Computed values

When Pd3P2S8 (P-3m1, no. 164) (uniaxial strain ∥ [1-100]: +1.5%) is calculated with GLLB-SC, the m_h* (harmonic average over directions) is 1.563 mₑ. We ran Stillinger-Weber (force field) on CdZnSSe (R3m) and found that its lowest zone-center optical phonon frequency (negative if imaginary) is 93.66 cm-1. We ran PW91 on Be12Ni (I4/mmm, no. 139) and found that its compression modulus is 139 GPa. We ran DFT (PBE) on ZrN (Fm-3m) (on the lattice of NbN) and found that its compression modulus is 404 GPa. In the lab, unstrained ZrN (cubic rocksalt, Fm-3m) shows a bulk modulus of 249 GPa. When AlBN2 (P3m1, no. 156) is calculated with DFT (PBE), the computed VBM–CBM gap is 4.25 eV. When In3PAs2 (P3m1, no. 156) (+3% equibiaxial strain in (0001)) is calculated with HSE06 hybrid DFT (remark: doubtful: the step to a band edge, which was taken from another method's bands, may not hold here), the computed minimum direct band gap is 0.202 eV. When unstrained In3PAs2 (alloy, F-43m) is measured, the band gap is 0.7 eV (0 K, transmission edge and photoluminescence). We ran HSE06@PBE on Sn3S4Se2 (P3m1, no. 156) (+1.2% equibiaxial strain in (0001)) and found that its computed VBM–CBM gap is 1.51 eV. When ZrWC (P3m1, no. 156) is calculated with DFT (PBEsol), the Debye temperature (elastic) is 339.5 K. When GaAlBi2 (P3m1, no. 156) (-2.4% strain along [0001], no Poisson relaxation) is calculated with rSCAN (remark: doubtful: the k-mesh, or the interpolation on it, may be too coarse), the average DOS within approximately ±0.2 eV of the Fermi level is 0.025 states/eV per atom. We ran GFN1-xTB (tight binding) on Pb6ZnSe7 (R-3m, no. 166) (remark: without LO-TO splitting) and found that its ω_max(Γ) is 190 cm-1. We ran DFT (PBE) on Mg2Cd2S3Se (Cmmm, no. 65) (remark: doubtful) and found that its Voigt–Reuss–Hill shear modulus is 38.53 GPa, its Young's modulus E in the Hill approximation is 97.81 GPa, its Poisson's ratio (Hill) is 0.269, its polycrystalline longitudinal sound velocity is 5.145 km/s, its aggregate shear-wave velocity V_S is 2.891 km/s and its Debye temperature (elastic) is 351.7 K. When Zr10CrSb5 (I422, no. 97) (uniaxial strain ∥ [110]: +1%) is calculated with PET-OMAD-S (machine-learned potential), the energy difference ΔE with respect to the unstrained lattice is 1.041 meV atom⁻¹ and the axial stress under uniaxial loading (tensile positive) is 1.553 GPa. We ran PET-OMAD-S (machine-learned potential) on Sr3ZrTi2O9 (P4/mmm) (-3% biaxial strain in the (001) plane) and found that its energy difference ΔE with respect to the unstrained lattice is 29.07 meV atom⁻¹ and its ⟨σ_∥⟩ (tension positive) is -13.11 GPa. We ran HSE06@PBE on Cd2Zn6S6TeSe (Pm) (+1% biaxial strain in the (100) plane) and found that its computed VBM–CBM gap is 1.50 eV. When TaNbC2 (R-3m) is calculated with DFT (PBEsol), the V/N is 11.0 Å³ per atom. When Be2Ir4GaAl (R-3m, no. 166) (-0.8% equibiaxial strain in (0001)) is calculated with r2SCAN meta-GGA, the average DOS within approximately ±0.2 eV of the Fermi level is 0.219 states/eV per atom, the energy difference ΔE with respect to the unstrained lattice is 2.246 meV atom⁻¹ and the ⟨σ_∥⟩ (tension positive) is -3.558 GPa. When a nanosheet of SnCdSSe (lattice fixed to that of SnGeSSe) is calculated with HSEsol, the computed VBM–CBM gap is 0.00 eV. When MnZnAsF (P3m1, no. 156) (pressurized to 6 GPa) is calculated with r2SCAN meta-GGA, the average DOS within approximately ±0.2 eV of the Fermi level is 0.113 states/eV per atom, the spin polarisation in the vicinity of the Fermi level is 44.24 % and the largest atomic spin magnetic moment is 4.147 Bohr magnetons. When IrNi3Si4 (Pm) is calculated with r2SCAN meta-GGA, the average DOS within approximately ±0.2 eV of the Fermi level is 0.254 states/eV per atom. When Ge2Sc2Te5 (P-3m1, no. 164) is calculated with DFT-LDA, the m_e* is 0.51 mₑ. When GeGa2Te4 (R-3m, no. 166) is calculated with rev-vdW-DF2, the V/N is 27.2 Å³ per atom. We ran rigid-ion Morse (force field) on ZrTiO4 (Cmmm, no. 65) (uniaxial strain ∥ [001]: +1.5%) and found that its lowest zone-center optical phonon frequency (negative if imaginary) is 179.0 cm-1. We ran DFT (PBEsol) on MoCrB4 (P6/mmm) and found that its average DOS within approximately ±0.4 eV of the Fermi level is 0.481 states/eV per atom and its largest atomic spin magnetic moment is 1.739 Bohr magnetons. We ran PBE+rVV10L on Ge2CO6 (C2) and found that its m_e* is 0.51 mₑ.